DFT results

NiAg3 (P-6m2) / EAM (force field) / elastic modulus C44: 27.99 GPa / Hill-averaged Poisson ratio: 0.357 / v_L (polycrystal): 3.949 km/s / transverse wave speed c_T in a polycrystalline solid: 1.862 km/s / Debye characteristic temperature from elastic data: 248.1 K
Sc2InAlN4 (scandium indium aluminum nitride) (R-3m) / PET-OMAD-S (machine-learned potential) / elastic modulus C44: 96.58 GPa / Hill-averaged Poisson ratio: 0.261 / v_L (polycrystal): 8.056 km/s / transverse wave speed c_T in a polycrystalline solid: 4.578 km/s / Debye characteristic temperature from elastic data: 685.7 K
CsCl-type LuZn / DFT (PBEsol) / elastic modulus C44: 58.94 GPa / Hill-averaged Poisson ratio: 0.265 / v_L (polycrystal): 3.647 km/s / transverse wave speed c_T in a polycrystalline solid: 2.062 km/s / Debye characteristic temperature from elastic data: 250.4 K
Lu (P63/mmc) / PET-OMat-S (machine-learned potential) / elastic modulus C44: 26.16 GPa / Hill-averaged Poisson ratio: 0.233 / v_L (polycrystal): 2.736 km/s / transverse wave speed c_T in a polycrystalline solid: 1.614 km/s / Debye characteristic temperature from elastic data: 172.3 K; vs experimental value: C44 = 27.74 GPa (hcp, single crystal, 147.4 K), Poisson's ratio = 0.261 (298 K), longitudinal speed of sound = 2.765 km/s (293 K), transverse speed of sound = 1.574 km/s (293 K), Debye temperature = 184.5 K (from elastic constants, ultrasonic elastic constants)
Ni-Be compound NiBe (Pm-3m) / DFT (PBEsol) / elastic modulus C44: 149.1 GPa / Hill-averaged Poisson ratio: 0.283 / v_L (polycrystal): 7.117 km/s / transverse wave speed c_T in a polycrystalline solid: 3.913 km/s / Debye characteristic temperature from elastic data: 633.3 K
4H-Au (P63/mmc) / EAM (force field) / elastic modulus C44: 22.45 GPa / Hill-averaged Poisson ratio: 0.420 / v_L (polycrystal): 3.254 km/s / transverse wave speed c_T in a polycrystalline solid: 1.206 km/s / Debye characteristic temperature from elastic data: 158.5 K; vs experimental value: Au (Fm-3m): longitudinal speed of sound = 3240 m/s (293 K, hard-drawn), transverse speed of sound = 1.2 km/s (approximate), Debye temperature = 165 K (compiled low-temperature limit); Au (phase not stated): Poisson's ratio = 0.42 (form not known)
rock-salt TaC (Fm-3m), pressure: 2 GPa / DFT (PBEsol) / elastic modulus C44: 183.6 GPa / Hill-averaged Poisson ratio: 0.232 / v_L (polycrystal): 6.718 km/s / transverse wave speed c_T in a polycrystalline solid: 3.969 km/s / Debye characteristic temperature from elastic data: 590.9 K; vs experimental value: TaC (B1, Fm-3m) at ambient pressure: C44 = 153 GPa (single crystal, ultrasonics); TaC (Fm-3m) at ambient pressure: Poisson's ratio = 0.24 (298 K); TaC (NaCl type, Fm-3m) at ambient pressure: Debye temperature = 616 K (calorimetric)
C2 Si1 Ti1 (R3m) / PET-MAD-S 1.6+D3(BJ) (machine-learned potential) / elastic modulus C44: 66.10 GPa / Hill-averaged Poisson ratio: 0.272
TaSiC2 (R-3m) / PET-MAD-S 1.6 (machine-learned potential) / elastic modulus C44: 111.0 GPa / Hill-averaged Poisson ratio: 0.283 / v_L (polycrystal): 6.682 km/s / transverse wave speed c_T in a polycrystalline solid: 3.675 km/s / Debye characteristic temperature from elastic data: 569.0 K
AlB2-type ScB2 (P6/mmm) / PET-OMAD-S (machine-learned potential) / elastic modulus C44: 169.7 GPa / highest phonon frequency at q = 0 for the cell used in the calculation: 767.3 cm-1 / Hill-averaged Poisson ratio: 0.120 / v_L (polycrystal): 10.58 km/s / transverse wave speed c_T in a polycrystalline solid: 6.951 km/s / Debye characteristic temperature from elastic data: 1058 K; vs experimental value: Debye temperature = 1020 K (AlB2 type)
ordered AlP0.5As0.5 (I-42d) / PET-OMAD-S (machine-learned potential) / elastic modulus C44: 51.28 GPa / Hill-averaged Poisson ratio: 0.281 / theoretical Vickers hardness (H_v, empirical model): 5.872 GPa / v_L (polycrystal): 6.449 km/s / transverse wave speed c_T in a polycrystalline solid: 3.559 km/s / Debye characteristic temperature from elastic data: 423.9 K
ordered Mg0.5Zn0.5Te (R3m) / PET-OMAD-S (machine-learned potential) / elastic modulus C44: 13.21 GPa / Hill-averaged Poisson ratio: 0.328 / v_L (polycrystal): 3.626 km/s / transverse wave speed c_T in a polycrystalline solid: 1.835 km/s / Debye characteristic temperature from elastic data: 195.8 K
Cd2 Se1 Te2 Zn1 (I-4m2) / Stillinger-Weber (force field) / elastic modulus C44: 25.21 GPa / Hill-averaged Poisson ratio: 0.299 / v_L (polycrystal): 3.695 km/s / transverse wave speed c_T in a polycrystalline solid: 1.977 km/s / Debye characteristic temperature from elastic data: 211.8 K
HfVN2 (R3m) / PET-OMat-S (machine-learned potential) / elastic modulus C44: 57.53 GPa / Hill-averaged Poisson ratio: 0.315 / v_L (polycrystal): 5.754 km/s / transverse wave speed c_T in a polycrystalline solid: 2.988 km/s / Debye characteristic temperature from elastic data: 424.7 K
ordered In0.5Ga0.5N (R3m), +1% uniaxial strain parallel to [0001] / DFT (PBEsol) / elastic modulus C44: 58.72 GPa / E_strain: 0.989 meV atom⁻¹ / applied uniaxial stress (σ > 0 for tension): 2.735 GPa / Hill-averaged Poisson ratio: 0.298 / v_L (polycrystal): 6.112 km/s / transverse wave speed c_T in a polycrystalline solid: 3.276 km/s
WC-type ZrTe / DFT (PBEsol) / elastic modulus C44: 114.5 GPa / Hill-averaged Poisson ratio: 0.251 / v_L (polycrystal): 4.931 km/s / transverse wave speed c_T in a polycrystalline solid: 2.844 km/s / Debye characteristic temperature from elastic data: 329.0 K